C7H5NO5Sr (P-1): theory against experiment

Volume. Calculations give 9.9 Å³/atom with r2SCAN+rVV10. Measurements give 10.21 Å³/atom (293 K, diffraction).